PBEsol run on As3Ga6N2P (P1, No. 1), N-site S (SN) (site 2 of 2), 1 out of 4 finished: ΔE_sub = -0.9 eV
r2SCAN run on PdRh3Y4 (P4/mmm, No. 123), neutral Rh vacancy (VRh) (site 2 of 3), 32-atom simulation cell finished: average outward displacement of the defect's nearest neighbors = 0.015 Å, maximum displacement of a host atom from its unrelaxed position = 0.016 Å
DSH run on γ-Si3N4 (Fd-3m), Pt substituting for Si (6-fold site), 4.17% Pt finished: calculated width of the largest electronic gap close to EF = 5.241 eV, calculated gap between the highest occupied and lowest unoccupied levels = 5.241 eV; vs experiment: undoped Si3N4 (Fd-3m): band gap = 4.85 eV (powder, soft X-ray emission and absorption)
PBEsol run on GaInSn2 (P4/mmm, No. 123), Ga-site Zn (ZnGa), 1 out of 8 (remark: doubtful: the cells may differ in a second way, such as a distortion that only some of them made, so their differences needn't come from the stated change) finished: density of electronic states g(E) within roughly 0.4 eV on either side of the Fermi level = 0.471 states/eV per atom
r2SCAN+rVV10 run on (100) Ca2O4Sn surface (Pbam, No. 55), 14.3 Å thick film finished: calculated minimum direct band gap = 2.145 eV; vs experiment: bulk Ca2O4Sn (Pbam): band gap = 5.05 eV
AM05 run on Ag3PS3 (R3c) (remark: doubtful: it includes the strain energy of another functional's geometry) finished: ΔEf = 0.0 eV atom⁻¹
HSE06 run on (100) Na2O4PTl surface (I-42m, No. 121), 11.2 Å thick film finished: E_vac − E_CBM = 2.8 eV
BEEF-vdW run on Ir2RuSi2 (P-3m1, No. 164), Ir-site Au (AuIr), 1 out of 12 finished: density of electronic states g(E) within roughly 0.4 eV on either side of the Fermi level = 0.450 states/eV per atom